Task: estimate the HSEsol result for MgAcReO6 [No. 149].
Answer: calculated direct band gap 3.127 eV

Q: What does LDA give for a neutral In vacancy (site 2 of 2) in Mg5In4Ga [P4/mmm] (40-atom cell) (remark: doubtful)?
A: The electronic DOS in a window of about ±0.4 eV centered on the Fermi energy is 0.386 states/eV per atom.

Q: What does PBEsol give for hafnium replacing bismuth in LiSn2BiSe4 [No. 10] (1 out of 4)?
A: The ΔE_sub is -1.8 eV.

Task: estimate the PBEsol result for Mg substituting for Ta (site 2 of 2) in SrTa4O11 [P6322] (1 in 8).
Answer: unit cell dimension a 6.254 angstrom, cell length c 12.44 angstrom, mean dopant–neighbour distance over the 6 closest atoms 2.051 angstrom and per-atom volume change ΔV/V_0 0.533 %

Q: What does r2SCAN give for Ca2Ti3O8 (110) [No. 12] (film thickness 10.4 Å)?
A: The ionization potential is 6.3 eV.

Task: estimate the PBEsol result for a neutral missing iridium atom (8-fold site) in Ir3InAl2 [No. 123] (24 atoms per supercell).
Answer: electronic DOS in a window of about ±0.4 eV centered on the Fermi energy 0.282 states/eV per atom

Task: estimate the PBEsol result for Ba2Sr3Nb4O15 [No. 156].
Answer: ΔE_f -3.1 eV per atom

Q: What does r2SCAN+D3(BJ)-ATM give for AcOBr (100) [No. 129] (film thickness 6.4 Å)?
A: The γ_surf is 0.9 J m⁻².

Task: estimate the r2SCAN result for the (100) surface of SrZn2Ge2 [P4/nmm] (4.3 Å film) (remark: doubtful).
Answer: electronic DOS in a window of about ±0.2 eV centered on the Fermi energy 0.498 states/eV per atom

Q: What does SevenNet-0 (machine-learned potential) give for the (11-20) surface of Pt2NiSi4 [R-3m] (5.7 Å film)?
A: The γ_surf is 0.9 J m⁻².

Task: estimate the PBEsol result for cadmium replacing silicon in CaF2-type CoSi2 (25% Cd substitution).
Answer: electronic DOS in a window of about ±0.4 eV centered on the Fermi energy 0.587 states/eV per atom

Task: estimate the HSE06 result for calcium replacing magnesium in MgTa3B8 [No. 191] (1 out of 4).
Answer: ΔE_sub -0.4 eV

Task: estimate the PBEsol result for α-AgGaO2 [No. 166].
Answer: calculated largest eigenvalue gap in the neighborhood of the Fermi level 0.646 eV and calculated highest occupied to lowest unoccupied eigenvalue gap 0.646 eV
Experimentally, it has a band gap of 2.38 eV (α, delafossite).

Q: What does HISS give for sulfur replacing boron in Ti4BN2 [No. 63] (1 out of 6)?
A: The electronic DOS in a window of about ±0.4 eV centered on the Fermi energy is 0.261 states/eV per atom.

Task: estimate the r2SCAN result for the (010) surface of CdZn4S2Te3 [Cm] (8.3 Å film).
Answer: electron affinity χ 3.4 eV

Q: What does MACE-MPA-0 (machine-learned potential) give for CoNiAgSb4 [No. 12]?
A: The ΔE_f is -0.1 eV per atom.

Task: estimate the TASK result for delafossite AgAlO2 [No. 166].
Answer: calculated largest eigenvalue gap in the neighborhood of the Fermi level 2.348 eV and calculated highest occupied to lowest unoccupied eigenvalue gap 2.348 eV
In experiments on it, the band gap is 3.2 eV (3-layer polytype, powder, diffuse reflectance).

Q: What does PBEsol give for Ca substituting for Pd in PdSe2 [Pa-3] (1 in 8)?
A: The calculated highest occupied to lowest unoccupied eigenvalue gap is 0.000 eV.

Task: estimate the PET-OMat-S (machine-learned potential) result for neutral strontium on the magnesium site in BaSrMg2Si2 [No. 99] (24-atom supercell, referenced to the pure elements).
Answer: formation energy E_f 1.0 eV

Q: What does optB86b-vdW give for MgLaIrGe2 (100) [No. 119] (film thickness 10.4 Å) (remark: doubtful: it includes the strain energy of another functional's geometry)?
A: The γ_surf is 1.5 J m⁻².

Q: What does PET-MAD-S 1.6 (machine-learned potential) give for Mg2CdS2Se [No. 36]?
A: The average volume per atom is 25 Å³ per atom.

Q: What does HSE06 give for Al2SiS [No. 122]?
A: The average volume per atom is 22 Å³ per atom.

Q: What does HSE06 give for neutral vanadium on the antimony site in Ti6VSb2 [No. 189] (27-atom supercell, referenced to the pure elements) (remark: doubtful: it includes the strain energy of another functional's geometry)?
A: The formation energy E_f is 2.6 eV.

Q: What does WC give for CeO (001) [No. 225] (film thickness 12.3 Å)?
A: The electronic DOS in a window of about ±0.2 eV centered on the Fermi energy is 2.366 states/eV per atom.